DFT-PBE gives V_Si× (site 2 of 5) in GeSi₁₄Sn (space group P-42m) (32-atom cell, from the pure elements) (remark: doubtful: it includes the strain energy of another functional's geometry) a formation energy of 2.46 eV.

In the lab, Al2O3 (phase not stated) shows an electron affinity of 1.92 eV. DFT-PBE predicts that the (001) theta-alumina surface (5.5 Å film) has an electron affinity of 3.61 eV.

DFT-PBEsol gives V_Ca× in calcium chloride (space group Fm-3m) (24-atom cell, Cl-rich) (remark: doubtful) a formation energy of 1.92 eV.

DFT-PBE gives delafossite copper aluminum oxide (space group R-3m) a theoretical widest gap near the Fermi level of 1.940 eV and a theoretical gap between filled and empty levels of 1.940 eV.

Measurements on GaAs (F-43m) find a = 5.653 Å (cubic zinc blende, XRD peak at bulk reference position). DFT-PBEsol gives zinc-blende gallium arsenide a lattice constant a of 5.662 Å.

DFT-PBEsol predicts that the (11-20) As₄FeNi surface (space group R-3m) (6.1 Å film) (remark: doubtful) has a work function of 4.90 eV.

PBE+D3(BJ) gives V_W× (site 2 of 3) in MoSSe₇W₃ (space group P3m1) (36-atom cell, from the pure elements) a formation energy of 4.87 eV.

rVV10 gives an atomically thin sheet of MoSe₄Ta (space group Cm) (3 layers) a work function of 5.58 eV.